DFT results

With BKS (force field), we obtain for β-cristobalite SiO₂ [I-42d, No. 122] (remark: doubtful) a volume of 17 A^3/atom. In experiments on SiO2 (P3221), the volume is 13.03 Å³/atom (diffraction).
Calculations on tetragonal Ti₄O₅ (titanium oxide) [I4/m, No. 87] (biaxially strained by +2% in the (001) plane) with GFN1-xTB (tight binding) yield a N(E) within ~0.2 eV of EF of 2.296 states/eV per atom, a strain energy per atom of 2.663 meV per atom and a direction-averaged in-plane stress σip (positive for tension) of 1.548 GPa.
With GFN1-xTB (tight binding), we obtain for WSe2 [P-3m1] (at 8 GPa) a N(E) within ~0.2 eV of EF of 0.257 states/eV per atom, a ⟨vF⟩ of 5.219 10⁵ m/s and an enthalpy with the P-6m2 phase taken as zero of 69.75 meV per atom.
With DD-RSH-CAM, we obtain for monoclinic CuBS₂ [P2₁, No. 4] a calculated bandgap of 2.6 eV. In experiments on CuBS2 (I-42d), the band gap is 3.61 eV (powder, UV-Vis diffuse reflectance).
With DFT-PBEsol, we obtain for CoAu2Pd [P4/mmm] a compression modulus of 191 GPa.
With HSE06+D3(BJ), we obtain for monoclinic C₈H₁₈N₂Se₄ [C2/m, No. 12] a calculated bandgap of 2.2 eV.
With DFT-r2SCAN, we obtain for rhombohedral Sc₅Hf₃O₈ (scandium hafnium oxide) [R-3m, No. 166] a N(E) within ~0.4 eV of EF of 0.396 states/eV per atom.
Calculations on tetragonal VRhAuZn intermetallic [I-4m2, No. 119] with DFT-PBEsol yield a magnetic moment per atom of 0.3 μB/atom.
With rSCAN, we obtain for ZrTiTe4 [P2/m] (+2% uniaxial strain along [001], other dimensions held) a N(E) within ~0.2 eV of EF of 0.313 states/eV per atom.
Calculations on tetragonal GdMn₂Si₂ (gadolinium manganese silicide) [I4/mmm, No. 139] ((001) biaxial strain, ε∥ = +1.6%, ε⊥ = 0) with optPBE-vdW yield a N(E) within ~0.2 eV of EF of 0.628 states/eV per atom, a spin polarisation of the electronic states near the Fermi level of -26.02 %, a largest single-site spin moment (m_max) of 6.742 μB, a strain energy per atom of 6.731 meV per atom and a direction-averaged in-plane stress σip (positive for tension) of 4.253 GPa.
With DFT-r2SCAN, we obtain for trigonal ordered Ga₂.₅Al₀.₅NSb₂ [P3m1, No. 156] a density of 5.367 g/cm^3, a mean nearest-neighbor separation of 2.328 Å, a lattice parameter a of 4.017 Å, a c-axis length of 19.71 Å and a mean distance d_avg of the 4 nearest atoms from the Sb site of 2.585 Å.
With DFT-HSE06, we obtain for LiAgScAlSe4 [Aem2] a ΔEf of -1.1 eV per atom.
Calculations on trigonal Cs₃H₂F [P-3m1, No. 164] with r2SCAN+D3(BJ) yield a ΔE (vs. Cmcm phase) of -2.41 meV per atom.
Calculations on orthorhombic PdPb intermetallic [Cmcm, No. 63] with PET-MAD-S 1.6 (machine-learned potential) yield a compression modulus of 78 GPa.
Calculations on triclinic C₆H₁₂Se₂ [P-1, No. 2] with DD-RSH-CAM yield a calculated lowest direct band-gap energy E_dir of 4.560 eV.
With DFT-PBEsol, we obtain for Na4KI5 [R-3m] a volume of 35 A^3/atom.
With SevenNet-0 (machine-learned potential), we obtain for cubic LaMn₃O₄ (lanthanum manganese oxide) [Pm-3n, No. 223] an isotropic shear modulus μ (Hill approximation) of 38.73 GPa, an isotropic Young's modulus in the Voigt–Reuss–Hill (VRH) scheme of 100.5 GPa, an elastic stiffness constant C11 of 180.2 GPa, an elastic stiffness constant C12 of 33.96 GPa, an elastic stiffness constant C44 of 24.58 GPa and a ν (Hill average) of 0.297.
With MACE-MPA-0 (machine-learned potential), we obtain for La2Pd3ZnSb4 [P-4m2] a volume of 23 A^3/atom.
With TASK, we obtain for distorted-rutile NbO₂ [I4₁/a, No. 88] a calculated lowest direct band-gap energy E_dir of 0.972 eV.
Calculations on triclinic C₁₀H₁₆O₅ [P1, No. 1] (at p = 1 GPa) with rVV10 yield a volume of 8 A^3/atom. Experiment gives C10H16O5 (P1) at ambient pressure a volume of 8.60 Å³/atom (200 K, diffraction).
Calculations on Sc2FeGa4Sn2 [I4/mmm] (+0.75% biaxial strain in the (001) plane) with DFT-r2SCAN (remark: doubtful) yield a N(E) within ~0.2 eV of EF of 0.241 states/eV per atom.
With r2SCAN+D3(BJ), we obtain for orthorhombic Zr₄N₄AtI₃ [Pmm2, No. 25] a density of 5.700 g/cm^3 and a mean nearest-neighbor separation of 2.426 Å.
With DFT-r2SCAN, we obtain for monoclinic Ag₃HfF₇ (silver hafnium fluoride) [Cm, No. 8] a CBM effective mass of 0.66 m₀.
Calculations on L10 VPt with DFT-HSE06 (remark: doubtful: it includes the strain energy of another functional's geometry) yield a ΔEf of -0.7 eV per atom.